DFT results

Ba1 Bi1 F1 Sr1 (space group P4/nmm)
functional: SCAN+rVV10
ΔE_f: -2.12 eV atom⁻¹

C1 Mo1 N1 Ti3 (space group Amm2)
functional: r²SCAN
volumetric mass density: 5.866 g/cm3
mean nearest-neighbour distance: 2.046 Å
unit-cell edge length a: 3.082 Å
lattice constant b: 7.010 Å
lattice parameter c: 6.959 Å
average distance from the Mo site to its 3 nearest neighbors: 2.117 Å

Ag5 Au3 V2 (space group Amm2)
functional: SevenNet-0 (machine-learned potential)
remark: doubtful: it relaxed to a cell whose proportions differ from the given one's by over 8%
Voigt–Reuss–Hill shear modulus: 26.66 GPa
Young's modulus (Voigt–Reuss–Hill average): 74.34 GPa
highest phonon frequency at q = 0 for the cell used in the calculation: 194.0 1/cm
enthalpy of mixing ΔH_mix from the I4/mmm end members VAu4 and VAg4: -14.02 meV atom⁻¹
polycrystalline Poisson's ratio ν (Hill average): 0.394
longitudinal sound speed in the polycrystalline material: 3.560 km s⁻¹

Hf1 S1 Se3 Sn1 (space group Cm)
functional: HSE06+D3(BJ)
remark: doubtful
electron effective mass: 0.38 m0

Al3PAs2 (space group I-4m2)
functional: DFT-LDA
m_h* (harmonic average over directions): 0.264 m0

rhombohedral Ba2BiTaO6, pressure: 5 GPa
functional: r²SCAN
average volume per atom: 15.2 Å3/atom

CdSnO2 (space group I-42d), on the lattice of CdZnO2
functional: DFT-LDA
DOS within ~0.2 eV of E_F: 0.269 states/eV per atom

Cs1 F3 O3 Rb2 W1 (space group R3)
functional: r²SCAN
Voigt–Reuss–Hill shear modulus: 14.01 GPa
Young's modulus (Voigt–Reuss–Hill average): 37.18 GPa
c11: 53.54 GPa
c12: 28.23 GPa
c13: 26.76 GPa
c33: 51.23 GPa

lime (CaO)
functional: AFQMC
average volume per atom: 13.9 Å3/atom
measured: volume 13.92 Å³/atom (298 K, diffraction)

Al2 Bi1 Ga3 P4 (space group R3m)
functional: DFT-LDA
remark: doubtful: it includes the strain energy of another functional's geometry
ΔE_f: -0.34 eV atom⁻¹

Ge5SSeTe3 (space group Cm)
functional: r²SCAN+SOC
calculated smallest valence-to-conduction band gap at the same k-point: 0.860 eV

C1 Ga2 Ni2 Y1 (space group P4/mmm)
functional: HSE
c33: 235.1 GPa
c44: 85.94 GPa
polycrystalline Poisson's ratio ν (Hill average): 0.271
longitudinal sound speed in the polycrystalline material: 5.919 km s⁻¹
polycrystalline transverse sound velocity: 3.318 km s⁻¹
Debye temperature from elastic constants: 459.7 K

Ga2Al4N3As3 (space group Cm), -0.8% uniaxial strain along [100]
functional: HISS
average volume per atom: 15.7 Å3/atom

Ag1 Cu1 Mg1 Sn1 Te4 (space group I-4), +2% [001] uniaxial strain, lateral dimensions fixed
functional: B3PW91
calculated bandgap energy: 1.06 eV

Fe4 Pd5 (space group I4/mmm)
functional: EAM (force field)
remark: doubtful: the cell is unstable against strain in DFT
Voigt–Reuss–Hill shear modulus: 56.21 GPa
Young's modulus (Voigt–Reuss–Hill average): 152.8 GPa
c11: 277.0 GPa
c12: 101.2 GPa
c13: 158.9 GPa
c33: 229.9 GPa

Ag1 Pd2 Sn2 (space group P3m1)
functional: GGA-PBEsol
ΔE_f: -0.40 eV atom⁻¹

Fe3 Ni2 Ta1 (space group Fmm2)
functional: GGA-PBEsol
bulk elastic modulus: 207 GPa

Ta2Ti3Ge (space group R-3m)
functional: HSE
average volume per atom: 16.8 Å3/atom

ordered SnPtS2Te0.5Se1.5 (space group Cm)
functional: HSE12s
calculated bandgap energy: 1.13 eV

Al6WO12 (space group R-3)
functional: MACE-MPA-0 (machine-learned potential)
bulk elastic modulus: 211 GPa

C1 Hf1 N1 Nb1 (space group I4_1md)
functional: r²SCAN
300 K lattice-scattering resistivity in the basal plane: 28.89 μΩ-cm
phonon-induced electrical resistivity in the c direction at 300 K: 157.8 μΩ-cm
electron-phonon coupling strength λ: 1.070
electronic mean free path ℓ at 300 K: 2.737 nm

Cs2ZrF6 (space group P-3m1), on the lattice of Cs2TiF6
functional: HSE06+BSE
electron–hole binding energy of the lowest direct excitonic state: 3.271 eV
photon energy of the first optically allowed exciton resonance: 6.173 eV
refractive index n at 589 nm with electron-hole interaction: 1.647

ordered Sr0.5Ba0.5CuAs (space group P-3m1)
functional: BEEF-vdW
DOS within ~0.2 eV of E_F: 0.086 states/eV per atom

Al2 Co3 Ge2 (space group Immm)
functional: PBEsol+DMFT
maximum dynamically screened moment of a d shell in the paramagnetic state: 0.196 Bohr magnetons
largest equal-time local magnetic moment of any d shell: 1.345 Bohr magnetons
mass enhancement m*/m: 1.323

sodium cadmium phosphate (NaCdPO4) (space group I-4), -1.5% equibiaxial strain in (100)
functional: HSE
calculated bandgap energy: 4.93 eV

Al1 Cu2 Mg2 (space group Immm)
functional: HSE
calculated bandgap energy: 0.00 eV

orthorhombic Ag3Sn
functional: SCAN+rVV10
average volume per atom: 18.3 Å3/atom
measured: volume 18.49 Å³/atom (diffraction)

ε-InSe (space group P-6m2), +2.4% biaxial strain in the (0001) plane
functional: r²SCAN+D4
calculated smallest valence-to-conduction band gap at the same k-point: 0.351 eV
measured: unstrained InSe (P-6m2): band gap 1.31 eV (4 K, near-band-edge photoluminescence peak)

Sc2AuGa3 (space group P3m1)
functional: PET-MAD-S 1.6 (machine-learned potential)
lowest zone-center optical phonon frequency (negative if imaginary): 95.90 1/cm

Al2O3 (space group R3m), +3% biaxial strain in the (0001) plane
functional: GGA-PBEsol
E_strain: 25.55 meV atom⁻¹
half-trace of the in-plane stress tensor (compression negative): 14.14 GPa

ZrSiO4 (space group I41/amd), +3% biaxial strain in the (110) plane
functional: r²SCAN
strain along the (110) plane normal: -3.520 %

Fr2K2OCl2 (space group I4/mmm)
functional: rSCAN
ΔE_f: -1.71 eV atom⁻¹